Q: What does r2SCAN+rVV10 give for BiCsInSb (C2/m, No. 12)?
A: The bulk modulus is 17 GPa.

Task: estimate the GGA-PBE result for EuLi2S4Si (I-42m, No. 121).
Answer: ρ 3.31 g/cc, ΔE vs. competing phases -20 meV atom⁻¹ and cohesive energy E_c 4.11 eV atom⁻¹

Q: What does HSE give for Br5Pb2Tl (I4/mcm, No. 140)?
A: The theoretical energy band gap is 3.72 eV.

Q: What does GGA-PBE give for Dy2MgGe2 (P4/mbm)?
A: The average volume per atom is 22.4 A^3/atom.

Q: What does r2SCAN+U give for CrO6SmTe (P-31c, No. 163) (remark: 4f moments left out)?
A: The net magnetization is 0.00 μB/atom.

Task: estimate the r²SCAN result for Er11Au3 (P21/m) (remark: 4f moments left out; the magnetic order is undecided).
Answer: largest local moment 0.20 μ_B, magnetization 0.04 T and absolute DOS spin polarization at E_F 8 %

Task: estimate the HSE result for CdMg3S4 (R-3m, No. 166).
Answer: theoretical energy band gap 2.88 eV

Q: What does r²SCAN give for Au7La2Sb3 (R32, No. 155) (non-spin-polarized)?
A: The ρ is 11.99 g/cc, the cohesive energy E_c is 3.83 eV atom⁻¹ and the DOS at the Fermi level is 0.263 per eV per atom.

Task: estimate the HSE result for AgCd3KS4 (Cm, No. 8).
Answer: theoretical energy band gap 1.66 eV

Task: estimate the r²SCAN result for Fe3GeTe2 (P63/mmc).
Answer: average volume per atom 20.3 A^3/atom

Task: estimate the r²SCAN result for CaFe2O4-type BaDy2O4.
Answer: ρ 8.03 g/cc and ΔE vs. competing phases -7 meV atom⁻¹

Q: What does r²SCAN give for V2FeSi2 (P4/mbm)?
A: The largest local moment is 2.67 μ_B, the magnetization is 0.00 T, the absolute DOS spin polarization at E_F is 0.0 % and the energy of the lowest non-ferromagnetic order relative to the ferromagnetic state is -157.9 meV per magnetic atom.

Q: What does r²SCAN give for Be3NiRu2 (P63/mmc, No. 194)?
A: The largest local moment is 0.20 μ_B, the magnetization is 0.08 T, the absolute DOS spin polarization at E_F is 5 % and the energy of the lowest non-ferromagnetic order relative to the ferromagnetic state is 1 meV per magnetic atom.

Q: What does HSE give for TaTe2Br6 (C2/m)?
A: The theoretical energy band gap is 1.37 eV.

Task: estimate the r²SCAN result for Cu2InYZr (P42/mnm, No. 136).
Answer: ρ 7.26 g/cc, cohesive energy E_c 4.36 eV atom⁻¹ and DOS at the Fermi level 0.38 per eV per atom

Task: estimate the r²SCAN result for AuCsK4Sn4 (I-4, No. 82).
Answer: average volume per atom 41.3 A^3/atom

Task: estimate the the Bethe-Salpeter equation (on r2SCAN's bands, from HSE06's gap) result for Y(CO3)(OH)·H2O (P21, No. 4) (gap: HSE06).
Answer: excitation energy of the lowest bright exciton (using the HSE06 band gap) 5.97 eV

Q: What does r²SCAN give for BKO4Pt (P21/m, No. 11)?
A: The average volume per atom is 12.8 A^3/atom.

Q: What does r²SCAN give for Sr7NiSn (I4/mmm)?
A: The largest local moment is 0.05 μ_B, the magnetization is 0.03 T and the energy of the lowest non-ferromagnetic order relative to the ferromagnetic state is 24 meV per magnetic atom.

Q: What does r²SCAN give for CrH2O2 (P1, No. 1)?
A: The ρ is 3.16 g/cc and the cohesive energy E_c is 4.11 eV atom⁻¹.

Q: What does PBE against the same mixture give for K2AgF6 (C2/m) (compare: mixture)?
A: The energy above the competing phase assemblage with the Perdew-Burke-Ernzerhof functional is -24 meV atom⁻¹.

Q: What does r2SCAN+rVV10 give for AgBiTe2 (P3m1, No. 156)?
A: The average volume per atom is 32.4 A^3/atom.
Measurements on AgBiTe2 (P-3m1) find a volume of 29.89 Å³/atom (diffraction).

Q: What does r2SCAN+rVV10 give for Na2CdSe2 (I-42d)?
A: The ρ is 4.12 g/cc and the cohesive energy E_c is 2.84 eV atom⁻¹.

Task: estimate the r²SCAN result for ThTi2Si2C (P4/mmm).
Answer: ρ 6.65 g/cc, ΔE vs. competing phases -18 meV atom⁻¹, cohesive energy E_c 6.23 eV atom⁻¹ and DOS at the Fermi level 0.50 per eV per atom